Calculated properties

CdZn3S3Se [P3m1] was studied in DFT (LDA), where its computed smallest direct gap equals 1.242 eV.
Within hybrid DFT (HSE06), LaYTl2S4 [P2/m] (under biaxial strain of +2.4% in the (001) plane, other dimensions fixed) is found to have a computed smallest direct gap of 2.763 eV.
In the lab, AlN (F-43m) shows a smallest direct gap of 5.93 eV (film, spectroscopic ellipsometry). AlN [Fm-3m] (-1% biaxial strain in the (110) plane) was studied in hybrid DFT (HSE06), where its computed smallest direct gap equals 7.476 eV.
Within HISS+SOC, CaMgBiI [R-3m] is found to have a computed smallest direct gap of 1.854 eV.
Within hybrid DFT (HSE06), Cd2Ge2AsP3 [C2] (uniaxially strained by -2% along [100]) is found to have a computed smallest direct gap of 1.365 eV, an energy relative to the unstrained cell of 2.340 meV/atom and a uniaxial stress, positive in tension of -1.590 GPa.
Within hybrid DFT (HSE06), AlInGa2N2As2 [Pm] (under biaxial strain of +4.5% in the (001) plane, other dimensions fixed) is found to have a computed smallest direct gap of 0.328 eV, an energy relative to the unstrained cell of 52.44 meV/atom and a mean in-plane stress, positive in tension of 9.821 GPa.
Within HSE12s, As3PSe6 [Pm] (lattice parameters set to As3PTe6 values) is found to have a computed smallest direct gap of 0.673 eV.
ordered InSe0.75S0.25 [R3m] was studied in HSE06+D3(BJ), where its computed smallest direct gap equals 1.246 eV, its hole mass (harmonic mean over directions) equals 0.262 m_e, its shear modulus (Hill average) equals 18.86 GPa, its Young's modulus (Hill average) equals 47.63 GPa, its elastic constant C11 equals 78.42 GPa and its elastic constant C12 equals 26.00 GPa.